First-principles data

galena (lead sulphide) (Fm-3m, no. 225) by AM05 -> calculated smallest direct gap 0.317 eV [lab value: smallest direct gap 0.41 eV (rocksalt, 300 K, direct)]
Mg3ZnS4 (Pm-3m) by HSE06@PBE -> calculated smallest direct gap 1.271 eV
O6Si2Ti (C2, no. 5), constrained to the SnSi2O6 lattice by HSE -> calculated smallest direct gap 6.240 eV
K3Sb (P63/mmc) by GW (G0W0@PBE) -> calculated smallest direct gap 0.831 eV [lab value: band gap 1.1 eV (α)]
Ce2HfO6 (Immm) by GGA-PBE -> calculated smallest direct gap 2.177 eV
B20 RuGe (P213), at 8 GPa by HSE06@PBE (remark: doubtful: the step to a band edge, which was taken from another method's bands, may not hold here) -> calculated smallest direct gap 0.362 eV [lab value: RuGe (B20 cubic, P213) at ambient pressure: band gap 0.15 eV (ceramic, electrical resistivity)]
CsF4Ga (I-4m2, no. 119) by DFT-LDA -> calculated smallest direct gap 5.637 eV
Mo4S3Se5 (P3m1), +1.6% biaxial strain in the (0001) plane by PBE0@PBE -> calculated smallest direct gap 2.186 eV
lead titanium oxide (R3m, no. 160) by GW (G0W0@PBE) -> calculated smallest direct gap 3.752 eV
Ge2Sc2Te5 (P-3m1, no. 164), under biaxial strain of -1.2% in the (0001) plane by HSEsol -> calculated smallest direct gap 1.170 eV
wurtzite AlAs (P63mc) by GGA-PBE -> calculated smallest direct gap 1.677 eV [lab value: AlAs (zincblende, F-43m): smallest direct gap 3.02 eV (300 K)]
AgF3In2 (P-3m1, no. 164) by GGA-PBEsol -> calculated smallest direct gap 1.091 eV
CdCl4Mg, nanosheet by GGA-PBE -> calculated smallest direct gap 4.189 eV
InGaN2 (P-4m2) by GGA-PBE -> calculated smallest direct gap 0.350 eV [lab value: In0.5Ga0.5N (alloy, wurtzite, P63mc): band gap 1.75 eV (film, 295 K, optical absorption)]
wurtzite aluminum nitride (P6_3mc, no. 186) by GGA-PBE -> calculated smallest direct gap 4.059 eV [lab value: band gap 6.1 eV]
S3Se5Sn4 (Cm, no. 8), +4.5% axial strain in the [001] direction by HSE06@PBE -> calculated smallest direct gap 1.457 eV